Simulation summary

Calculations on TaRe in P4/nmm with PET-OMAD-S (machine-learned potential) yield an atomic volume of 16.0 Å³ per atom.

Calculations on MnAl6 in Cmcm with DFT-PBE yield an atomic volume of 15.3 Å³ per atom.

Calculations on Sn₄SSe₃ in P4/mmm with DFT-r2SCAN yield an atomic volume of 26.5 Å³ per atom.

With DFT-PBEsol, we obtain for Cu₂ZnSnO₄ in P3̄m1 (-0.8% (0001) biaxial strain) a strain along the (0001) plane normal of 0.559 %.

Calculations on SnSi7 in P21/m (+1.6% uniaxial strain along [001]) with DFT (LDA) yield a maximum first-shell bond length around tin of 2.688 Å and an average Poisson strain of -0.434 %.

With DFT-PBEsol, we obtain for a two-dimensional crystal of TaSnTe₄ (in-plane strain: +1%, biaxial) (remark: doubtful) an electronic density of states near the Fermi level (within about 0.2 eV) of 0.302 states/eV per atom.

Calculations on rutile TiO₂ in P4₂/mnm (+3% (001) biaxial strain) with PET-MAD-S 1.6 (machine-learned potential) yield an atomic volume of 10.9 Å³ per atom. Measurements on unstrained TiO2 (P42/mnm) find a volume of 10.41 Å³/atom (diffraction).

Calculations on Ag2PdSn in Pm with SevenNet-0 (machine-learned potential) yield a heat of formation of -0.21 eV/atom.

Calculations on NaLi5P2 in P3m1 with DFT-HSE06 yield a theoretical energy gap of 1.55 eV.

With DFT-PBE, we obtain for SiPSe₃ in P2₁/c a heat of formation of -0.02 eV/atom.

With DFT-PBEsol, we obtain for YGa₃O₆ in R3 (-3% (0001) biaxial strain, out-of-plane dimension fixed) a theoretical direct band gap of 3.319 eV.

Calculations on ThSbTe in P4/nmm (+2% (100) biaxial strain, out-of-plane dimension fixed) with DFT-r2SCAN yield a mean nearest-neighbour (NN) spacing of 3.274 Å, a shortest center-to-vertex distance in the Te coordination polyhedron of 3.341 Å and a maximum first-shell bond length around tellurium of 3.460 Å.

Calculations on LiCoOSe in R3m with DFT-PBEsol yield an a of 3.148 Å, a unit cell dimension c of 17.28 Å, a volumetric mass density of 5.402 g cm⁻³, a mean nearest-neighbour (NN) spacing of 2.078 Å, a shortest center-to-vertex distance in the Co coordination polyhedron of 2.136 Å and a maximum first-shell bond length around cobalt of 2.234 Å.

Calculations on Ga₅ScN₆ in R3 with GFN1-xTB (tight binding) yield a minimum optical phonon frequency ω_min at the Γ point (imaginary modes negative) of 84.09 cm⁻¹.

Calculations on ZnCdSi2O6 in Cm (+1.5% biaxial strain in the (010) plane, other dimensions held) with PBE+D3 (remark: doubtful) yield a hole effective mass mh* harmonically averaged over directions of 0.850 m0.

Calculations on SrNi₂Ge₂ in I4/mmm with DFT-PBE yield an a of 4.194 Å, a unit cell dimension c of 10.33 Å, a volumetric mass density of 6.405 g cm⁻³, a mean nearest-neighbour (NN) spacing of 2.566 Å, a shortest center-to-vertex distance in the Sr coordination polyhedron of 3.302 Å and a maximum first-shell bond length around strontium of 4.194 Å. In experiments on it, a = 4.181, c = 10.251 Å (powder XRD).

Calculations on Mn3FePt12 in P4/mmm with DFT (LDA) yield an atomic volume of 14.2 Å³ per atom.

With PBE0@PBE, we obtain for Hf2GeSiO8 in I-4 a theoretical direct band gap of 7.487 eV.

Calculations on AuCuSn₂ in P3̄m1 (under uniaxial strain of -1.5% in the [11̄00] direction) with DFT-PBE yield an a of 4.267 Å, a unit cell dimension c of 5.353 Å, a volumetric mass density of 9.668 g cm⁻³, a mean nearest-neighbour (NN) spacing of 2.716 Å, a shortest center-to-vertex distance in the Sn coordination polyhedron of 2.755 Å and a maximum first-shell bond length around tin of 2.878 Å. Measurements on unstrained AuCuSn2 (P-3m1) find a = 4.26, c = 5.269 Å (single crystal, X-ray diffraction).

Calculations on BeZnSeTe in P3m1 with MACE-MPA-0 (machine-learned potential) yield an atomic volume of 23.3 Å³ per atom.

With HSE06@PBE, we obtain for H4MgZnO4 in C2/m a theoretical energy gap of 4.98 eV.

Calculations on rock-salt RbBr in Fm-3m with DFT-PBEsol yield an atomic volume of 40.1 Å³ per atom. Experiment gives it a volume of 40.65 Å³/atom (diffraction).

With PET-OMat-S (machine-learned potential), we obtain for CdHgZn₂S₄ in P3m1 an elastic constant C44 of 20.40 GPa.

With PBE+D3(BJ), we obtain for ZnSiN₂ in R3m a minimum optical phonon frequency ω_min at the Γ point (imaginary modes negative) of 163.0 cm⁻¹.